DFT results

r2SCAN meta-GGA run on cubic ordered Nb0.5Ta0.5 (Pm-3m, no. 221) finished: elastic Debye temperature = 253.0 K [expt.: Nb0.5Ta0.5 (alloy, Im-3m): Debye temperature = 260 K (calorimetric, low-temperature specific heat)]
DFT (PBEsol) run on tetragonal Mo2Ti (I4/mmm, no. 139) finished: elastic Debye temperature = 442.0 K
DFT (PBEsol) run on hexagonal Cu2TaHf (P-6m2, no. 187) finished: elastic Debye temperature = 231.5 K
DFT (PBEsol) run on hexagonal MoP (P-6m2, no. 187), at 8 GPa finished: elastic Debye temperature = 627.1 K [expt.: MoP (hexagonal WC-type, P-6m2) at ambient pressure: Debye temperature = 573 K (single crystal, calorimetric, specific heat)]
DFT (PBEsol) run on Ag2CuTi (P3m1) finished: elastic Debye temperature = 254.1 K
r2SCAN meta-GGA run on cubic SnCuAg (F-43m, no. 216) finished: elastic Debye temperature = 209.8 K
DFT (PBEsol) run on tetragonal AlCuIrRu (P4mm, no. 99) finished: elastic Debye temperature = 405.3 K
PET-OMAD-S (machine-learned potential) run on cubic Cs4ClF3 (Pm-3m, no. 221) finished: elastic Debye temperature = 160.3 K
DFT (PBEsol) run on rhombohedral B2PSb (R3m, no. 160) finished: elastic Debye temperature = 629.9 K
DFT (PBEsol) run on trigonal Au3CsSe2 (P-3m1, no. 164) finished: elastic Debye temperature = 93.47 K
DFT (PBEsol) run on yellow TlI finished: elastic Debye temperature = 104.2 K [expt.: Debye temperature = 103 K (polycrystal, calorimetric, specific heat at 1.7-20 K)]
DFT (PBEsol) run on rhombohedral TaSiC2 (R3m, no. 160) finished: elastic Debye temperature = 493.9 K